crystal, space group, case, measured, theory, remark, result
K5LiF6, "P-3m1, No. 164", -, -, HSE06@PBE, -, calculated E_gap 8.0 eV
Na4Mn4PAs3, P4mm, -, -, DFT-LDA, -, net magnetic moment μ 0.0 Bohr magnetons per atom
GaB5N5Sb, "P3m1, No. 156", -, -, DFT-LDA, doubtful: it includes the strain energy of another functional's geometry, formation enthalpy -0.3 eV per atom
chalcopyrite magnesium silicon nitride, "I-42d, No. 122", -, -, DFT (PBEsol), -, mean atomic volume 11 Å^3/atom
2H-molybdenum ditelluride, -, -2% isotropic strain within the (0001) plane, unstrained MoTe2 (P63/mmc): highest zone-centre phonon = 290 cm⁻¹ (micro-Raman), DFT-LDA, without LO-TO splitting, top zone-centre optical mode 295 cm^-1
MgZn5O6, P31m, -, -, MACE-MPA-0 (machine-learned potential), -, mean atomic volume 12 Å^3/atom
SnGaGe2, Pmm2, -, -, DFT (PBEsol), "doubtful: the k-mesh, or the interpolation on it, may be too coarse", average DOS within approximately ±0.2 eV of the Fermi level 0.389 states/eV per atom
Ba3HfTi2O9, "Amm2, No. 38", -1% strain applied along the [001] axis, -, rSCAN, doubtful, harmonic average of the effective mass of holes over crystal directions 1.361 m0
TaSbO5, "I4mm, No. 107", -, -, DFT (PBE), doubtful, harmonic average of the effective mass of holes over crystal directions 1.499 m0
Cd2Hg2SeTe3, R3m, +1.5% biaxial strain in the (0001) plane, -, r2SCAN meta-GGA, -, mean atomic volume 34 Å^3/atom
Ca4MnO6, "R-3c, No. 167", -, -, PBE+U, -, largest single-site spin moment (m_max) 3.060 μB
NaCu2, "Fd-3m, No. 227", in the NaAg2 lattice, -, DFT-LDA, -, incompressibility 12 GPa
GaScO3, "R-3, No. 148", -, -, DFT (PBEsol), -, calculated E_gap 4.3 eV
tetragonal PTO, "P4mm, No. 99", "under uniaxial strain of +1.6% in the [110] direction, other dimensions fixed", -, r2SCAN meta-GGA, doubtful, conduction-band effective mass 0.96 m0
CsNaPdI2Br4, "I-4m2, No. 119", under an applied pressure of 3 GPa, -, DFT-LDA, -, mean atomic volume 28 Å^3/atom
CdSn3Te4, P-43m, -, -, SevenNet-l3i5 (machine-learned potential), without LO-TO splitting, top zone-centre optical mode 119 cm^-1
Li2AgF3, P-3m1, -, -, PBE0@PBE, -, calculated E_gap 4.6 eV
Zr2VCN2, P-3m1, -, -, SCAN, doubtful: it includes the strain energy of another functional's geometry, formation enthalpy -1.3 eV per atom
ScInGa2Al2N6, "Cm, No. 8", +0.5% isotropic strain within the (100) plane, -, MACE-MPA-0 (machine-learned potential), -, mean atomic volume 13 Å^3/atom
zinc-blende Si0.5Ge0.5, "F-43m, No. 216", -, "Si0.5Ge0.5 (diamond-type random alloy, Fd-3m): highest zone-centre phonon = 490 cm⁻¹ (film, 300 K, Raman scattering)", PET-MAD-S 1.6 (machine-learned potential), without LO-TO splitting, top zone-centre optical mode 412 cm^-1
ordered Cd0.5Zn0.5Te, "P3m1, No. 156", +0.5% isotropic strain within the (0001) plane, -, DFT (PBE), -, calculated E_gap 0.7 eV
cubic Ag2O, Pn-3m, at 2 GPa, Ag2O (Pn-3m) at ambient pressure: volume = 17.50 Å³/atom (diffraction), DFT (PBEsol), -, mean atomic volume 17 Å^3/atom
InVC2, P63mc, -, -, DFT (PBE), -, calculated E_gap 0.6 eV
CsRb2MnF5, "P4/mbm, No. 127", -, -, PBE+U, -, net magnetic moment μ 0.6 Bohr magnetons per atom
Ge2ZrTiO6, "I4mm, No. 107", under an applied pressure of 10 GPa, -, DFT (PBEsol), -, relative volume variation -9.602 %
Cu3CoNi2P3, Amm2, -, -, DFT (PBE), -, density of states at the Fermi level 0.531 states/eV per atom
Pt2Si (diplatinum silicide), "I4/mmm, No. 139", -, -, DFT (PBEsol), without LO-TO splitting, top zone-centre optical mode 354 cm^-1
Hg3S2Se, "P31m, No. 157", -, -, DFT (PBEsol), -, mean atomic volume 27 Å^3/atom
ZnGeTe2, "R-3m, No. 166", -, -, DFT (PBE), -, mean atomic volume 25 Å^3/atom
SnGeSi2O8, "C2, No. 5", -, -, SevenNet-0 (machine-learned potential), -, formation enthalpy -2.2 eV per atom
rutile titanium dioxide, -, -, "band gap = 3.03 eV (rutile, bulk)", rSCAN, -, calculated E_gap 2.2 eV
YInN2, "P4/mmm, No. 123", -, -, DFT (PBEsol), -, C44 107.9 GPa; polycrystalline Poisson's ratio ν (Hill average) 0.234; longitudinal acoustic velocity (polycrystalline average) 6.612 km s⁻¹; transverse acoustic velocity v_T in polycrystalline form 3.896 km s⁻¹; elastic Debye temperature θ_D 539.0 K